First-principles data

crystal & space group & case & observed & theory & E$_f$ [eV/atom] \\
\hline
Na2Ca2Br3Cl3 & P1 & - & - & r2SCAN & -2.29 \\
TlGaSn$_2$Te$_6$ (thallium gallium tin telluride) & P1 & - & - & r2SCAN+rVV10 & -0.25 \\
In$_5$P$_3$S$_2$Br$_2$ & Imm2 & - & - & r2SCAN+rVV10 & -0.58 \\
PdNb2Se5 & C2/m & - & - & r2SCAN+rVV10 & -0.86 \\
ZnGeO$_3$ (zinc metagermanate) & R3m & - & - & r2SCAN & -1.56 \\
NaTi$_3$N$_4$ (sodium titanium nitride) & Cmmm & - & - & r2SCAN & -1.53 \\
SrCu2GeSe4 & Ama2 & - & - & r2SCAN+rVV10 & -0.75 \\
K2O & P42/mnm & - & K2O (Fm-3m): formation enthalpy -361.5 kJ/mol (298 K) & r2SCAN & -1.09 \\
intermetallic SrAu$_5$ & P6/mmm & - & - & r2SCAN & -0.48 \\
HfSb2O6 & P3 & - & - & r2SCAN+D4 & -2.15 \\
intermetallic TcIrSn$_4$ & P4/mmm & - & - & PBE & 0.01 \\
Bi2CdHfO6 & Pc & - & - & HSE06 & -1.82 \\
intermetallic Sr$_4$NiAg & Pmc2$_1$ & - & - & r2SCAN & -0.06 \\
NbNS & Pmmn & - & - & r2SCAN & -1.03 \\
Rh$_2$H$_3$ (rhodium hydride) & R3m & - & - & r2SCAN & 0.04 \\
intermetallic La$_6$TlIn & Fm$\bar{3}$m & - & - & r2SCAN+rVV10 & -0.36 \\
intermetallic Y$_5$Pt$_3$ & P6$_3$/mcm & - & - & r2SCAN & -1.05 \\
intermetallic PtAu$_2$ & I4/mmm & - & - & r2SCAN & 0.03 \\
Ti$_2$Te$_3$ (titanium telluride) & R3m & - & - & r2SCAN+D4 & -0.81 \\
MgMoO$_4$·H$_2$O & P$\bar{1}$ & - & - & r2SCAN & -2.02 \\
Th$_2$SbN$_2$ & I4/mmm & - & - & r2SCAN+rVV10 & -1.78 \\
YPtSi$_3$ (yttrium platinum silicide) & I4mm & - & - & PBEsol & -0.81 \\
NaTaSi2O7·3H2O & P1 & no spin & - & r2SCAN & -2.07 \\
ZrTe$_2$ (zirconium ditelluride) & Fd$\bar{3}$m & - & ZrTe2 (P-3m1): formation enthalpy -294.1 kJ/mol (powder, 298.15 K, fluorine combustion calorimetry) & r2SCAN & -1.05 \\
K2CN2 & C2/m & - & - & r2SCAN & -0.60 \\
KThAu$_2$Ge$_2$ (potassium thorium gold germanide) & P$\bar{3}$m1 & - & - & PBEsol & -0.51 \\
Ta$_2$O$_3$F$_4$ & P4/m & - & - & HSE06 & -3.20 \\
Hf$_2$AlC MAX phase & P6$_3$/mmc & - & - & r2SCAN & -0.77 \\
Hf(CN2)2 & I4/mmm & - & - & r2SCAN & -0.41 \\
SmSI & R$\bar{3}$m & - & - & r2SCAN+rVV10 & -2.09 \\
AuThN (gold thorium nitride) & P4/nmm & - & - & r2SCAN & -1.42 \\
intermetallic BaTl$_2$Bi & Fm$\bar{3}$m & - & - & PBEsol & -0.40 \\